First-principles data

| Formula | Space group | System | measured | Theory | Remark | Result |
|---|---|---|---|---|---|---|
| Sn4SSeTe2 | No. 6 | - | - | rev-vdW-DF2 | - | V/N 29.3 Å³/atom |
| InPN2 | - | ultrathin sheet, parallel-stacked bilayer, N on top of In | - | DFT-LDA | doubtful | workfunction 4.39 eV |
| BaSrTi2O6 | No. 99 | (1+1) SL | Ba0.5Sr0.5TiO3 (alloy, Pm-3m): optical gap = 3.05 eV (film, spin-coated at 5500 rpm on Si, annealed at 850 C, Tauc plot from reflectance) | GW (G0W0 from PBE) | doubtful: the step to a band edge, which was taken from another method's bands, may not hold here | theoretical electronic band gap 3.35 eV |
| ZrSnSe2S2 | P2/m | 2 + 2 superlattice | - | r2SCAN+D3(BJ) | - | formation energy -1.04 eV/atom |
| Sn2S3Se | P3m1 | - | - | PBE+D3(BJ) | - | V/N 23.4 Å³/atom |
| RuPtNi2Ge4 | No. 6 | - | - | GGA-PBEsol | - | a 5.370 Å; unit-cell parameter b 3.545 Å; c lattice constant 6.073 Å; mass density 10.11 g/cm³; mean NN distance 2.406 Å; β angle of the conventional unit cell 90.34 ° |
| ZrNbCN | No. 99 | (4+4) SL | - | GGA-PBEsol | - | density of states within about 0.4 eV of the Fermi energy 0.353 states/eV per atom |
| Ga2SbBi | No. 160 | - | - | PET-MAD-S 1.6 (machine-learned potential) | - | formation energy -0.13 eV/atom |
| zinc-blende AlP | F-43m | - | density = 2.4 g/cm³ (cubic, 300 K), a = 5.467 Å | GGA-PBE | - | mass density 2.305 g/cm³; mean NN distance 2.385 Å; a 5.507 Å; mean Al–neighbor distance (4 nearest neighbors) 2.385 Å |
| AlGaPAs | No. 160 | (1+1) SL | - | GFN1-xTB (tight binding) | - | V/N 22.2 Å³/atom |
| ScSbSe2Te | - | ultrathin sheet, bilayer, parallel stacking, Te above subsurface Se | - | DFT-LDA | doubtful | electron affinity χ 4.08 eV |
| CdHgZn2Te4 | P3m1 | 1 + 1 superlattice | - | GGA-PBE | doubtful: it includes the strain energy of another functional's geometry | formation energy -0.36 eV/atom |